Calculated properties

As measured, unstrained W (Im-3m) has a volume of 15.85 Å³/atom (diffraction). At the PBE level, tungsten (W) (under biaxial strain of -1.5% in the (001) plane) shows an atomic volume of 16 Å³/atom. At the SevenNet-0 (machine-learned potential) level, orthorhombic SiGe (Imm2) shows an atomic volume of 22 Å³/atom. According to MACE-MPA-0 (machine-learned potential), LiScO2 (P-6m2) has an atomic volume of 12 Å³/atom. At the PET-OMat-S (machine-learned potential) level, tetragonal Sr2HfTiO6 (P4/mmm) (5 GPa) shows an atomic volume of 13 Å³/atom. According to r²SCAN+rVV10, monoclinic Rb4Pd3Ni3S8 (C2) (under biaxial strain of +1% in the (001) plane) has an atomic volume of 23 Å³/atom. At the vdW-DF level, Cu2InGaSe4 (I-4) (+1.5% uniaxial strain along [001]) shows an atomic volume of 26 Å³/atom. According to PBE, orthorhombic GaInAsSb (Pmm2) has an atomic volume of 30 Å³/atom. As measured, LiAlO2 (P41212) has a volume of 10.52 Å³/atom (diffraction). At the PET-OMAD-S+D3(BJ) (machine-learned potential) level, alpha-lithium aluminate (R-3m) shows an atomic volume of 8 Å³/atom. As measured, FeB4 (Pnnm) has a volume of 7.28 Å³/atom (diffraction). According to PBEsol, orthorhombic iron tetraboride has an atomic volume of 7 Å³/atom. According to PET-OMAD-S (machine-learned potential), monoclinic Cd4SSeTe2 (Pm) has an atomic volume of 30 Å³/atom. According to LAK, trigonal Pb3HfZr2O9 (P3m1) (under biaxial strain of +3% in the (0001) plane) has an atomic volume of 16 Å³/atom. According to r²SCAN+D3(BJ), trigonal Ga2AlNAs2 (P3m1) has an atomic volume of 18 Å³/atom.